DFT results

When K4ZnAs2 (R-3m) is measured, a = 5.753, c = 26.866 Å (293 K, diffraction). At the PBEsol level, K4ZnAs2 (R-3m) shows a density of 2.473 g/cm³, a mean distance to the nearest neighbour of 2.896 Å, a lattice constant a of 5.688 Å, a lattice constant c of 26.72 Å and a mean distance from the Zn site to its 2 nearest neighbours of 2.291 Å.

When CdF2 (Fm-3m) is measured, the formation enthalpy is -164.9 kcal/mol (298 K). According to PBE+D3(BJ), fluorite cadmium difluoride has a formation energy of -2.19 eV per atom.

According to PBE, hexagonal BiSnNi2 (P-6m2) (with the lattice vectors of Cu2SnBi) (remark: doubtful) has a mean Fermi velocity of 5.940 10⁵ m/s.

At the PBE level, tetragonal FeMnGe4 (I422) (-2% biaxial strain parallel to (100)) shows a density of states within about 0.2 eV of the Fermi level of 0.486 states/eV per atom, a spin polarisation near the Fermi level of -24.71 % and a largest spin moment on one atom of 1.514 μB.

At the PBE level, FeIr2Ni (P4/mmm) (remark: not the ground state) shows a density of states within about 0.2 eV of the Fermi level of 1.259 states/eV per atom, a mean Fermi velocity of 3.106 10⁵ m/s, a largest spin moment on one atom of 2.559 μB, a Drude plasma energy (mean over directions) of 6.383 eV, a Drude plasma energy (in the basal plane) of 6.485 eV and a Drude plasma energy (along c) of 6.174 eV.

According to PBE0@PBE, orthorhombic Cd2MgTe3 (Imm2) has a theoretical band gap of 2.67 eV.

According to LDA, monoclinic Al5GaP3Sb3 (Cm) (+1% strain applied along the [010] axis) has an energy relative to the unstrained cell of 0.613 meV/atom and a uniaxial stress, positive in tension of 0.885 GPa.

According to PBE+SOC, orthorhombic Zr2PbBaO6 (Pmm2) (+3% biaxial strain parallel to (001)) (remark: doubtful) has an electron effective mass of 0.82 electron masses.

At the PET-OMAD-S (machine-learned potential) level, monoclinic PbSi5Ge5C (Cm) shows a formation energy of 0.17 eV per atom.

According to PBEsol, monoclinic Ag6GeCrS8 (Pm) has a lattice constant a of 6.553 Å, a lattice constant b of 7.672 Å, a lattice constant c of 6.721 Å, a density of 5.054 g/cm³, a mean distance to the nearest neighbour of 2.276 Å and a β of the conventional cell of 90.85 °.

At the LAK level, ZrW3Si4 (Pmm2) shows a density of states within about 0.2 eV of the Fermi level of 0.371 states/eV per atom.

According to r2SCANh, MnNBr (P-6m2) (at 4 GPa) (remark: not the ground state) has a magnetic moment of 1.33 μB per atom.

At the rigid-ion Morse (force field) level, SnGeO4 (P21/c) (+1% biaxial strain in the (001) plane) shows an energy relative to the unstrained cell of 3.016 meV/atom and a mean in-plane stress, positive in tension of 4.463 GPa.

At the r2SCAN+rVV10 level, trigonal MoW3S2Se6 (P3m1) shows an electron effective mass of 0.51 electron masses.

According to MACE-MPA-0 (machine-learned potential), monoclinic TaPO (P21/c) has a shear modulus (Hill average) of 37.59 GPa, a Young's modulus (Hill average) of 101.7 GPa, a Poisson's ratio (Hill average) of 0.352, a longitudinal speed of sound in a polycrystal of 4.337 km/s, a transverse speed of sound in a polycrystal of 2.071 km/s and an elastic Debye temperature of 285.1 K.

According to LDA, cubic CrNaK2F6 (Fm-3m) has a largest spin moment on one atom of 2.367 μB.

At the PET-MAD-S 1.6+D3(BJ) (machine-learned potential) level, trigonal Sn4S7Se (P3m1) shows an elastic constant C44 of 10.45 GPa and a Poisson's ratio (Hill average) of 0.262.

According to LDA, monoclinic SnSi3O8 (C2) (+0.5% strain applied along the [001] axis) has a longest distance from Si to its first shell of neighbours of 1.630 Å and a mean transverse strain of 0.001 %.

Measurements on unstrained RuAl (Pm-3m) find a band gap of 0 eV (metallic, no gap). According to PBEsol, B2 ruthenium monoaluminide (Pm-3m) (-0.75% biaxial strain parallel to (111)) has a theoretical band gap of 0.00 eV.

According to GLLB-SC, trigonal Ga3InS4 (P3m1) (+1.5% strain applied along the [1-100] axis) has a theoretical band gap of 2.00 eV.

At the PBE level, orthorhombic Co3Fe4Mn (Cmm2) shows a formation energy of 0.03 eV per atom.

According to SevenNet-0 (machine-learned potential), TaRu3 (Pm-3m) has a formation energy of -0.20 eV per atom.

Experiment gives Sb2Se3 (Pnma) a = 11.68 Å (300 K, on the paper's own axes). Experiment gives unstrained Sb2Se3 (Pnma) a density of 5.81 g/cm³ (300 K). According to r2SCAN+D3(BJ), orthorhombic diantimony triselenide (Pnma) (+1% biaxial strain parallel to (100)) has a lattice constant a of 11.89 Å, a lattice constant b of 4.026 Å, a lattice constant c of 11.64 Å, a density of 5.724 g/cm³, a mean distance to the nearest neighbour of 2.643 Å and a shortest distance from Se to its first shell of neighbours of 2.597 Å.

According to PBE, AuMnAs (P4/nmm) (remark: not the ground state; doubtful) has a density of states within about 0.2 eV of the Fermi level of 0.454 states/eV per atom.